[PBE] tetragonal NaMgSb (No. 129), -1.2% biaxial strain in the (001) plane: length of lattice vector a = 4.602 Å, lattice parameter c = 7.750 Å, volumetric mass density = 3.421 g/cm³, mean nearest-neighbour (NN) spacing = 3.006 Å, minimum first-shell distance around Mg = 2.904 Å, longest Mg–neighbour distance in the first coordination sphere = 3.599 Å; vs experiment: unstrained NaMgSb (P4/nmm): a = 4.653 Å
[GW (G₀W₀@PBE)] hexagonal Na3Sb (P63/mmc), at 0.5 GPa: theoretical bandgap = 0.99 eV; vs experiment: Na3Sb (hexagonal, Na3As type, P63/mmc): band gap = 1.1 eV (n-type)
[PBE] HoMn9In2 (P63/mmc): enthalpy of formation = 0.14 eV/atom
[GFN1-xTB (tight binding)] tetragonal GaAlP2 (No. 115): volume per atom = 21.9 Å3/atom
[MACE-MPA-0 (machine-learned potential)] tetragonal Ce2HfO6 (No. 139): volume per atom = 12.7 Å3/atom
[PBE+D3(BJ)] cubic Cu2O (No. 224), +3% shear strain between [001] and [110]: effective mass of electrons = 0.94 m_0; vs experiment: unstrained Cu2O (Pn-3m): electron mass = 0.99 m_e
[PBE] monoclinic SiGe5N8 (No. 6), +2.4% uniaxial strain along [010]: effective mass of electrons = 0.27 m_0
[PBEsol+D3] C (Fd-3m), -0.5% biaxial strain in the (001) plane: theoretical minimum direct band gap = 5.536 eV; vs experiment: unstrained C (diamond, Fd-3m): smallest direct gap = 7.4 eV (298 K)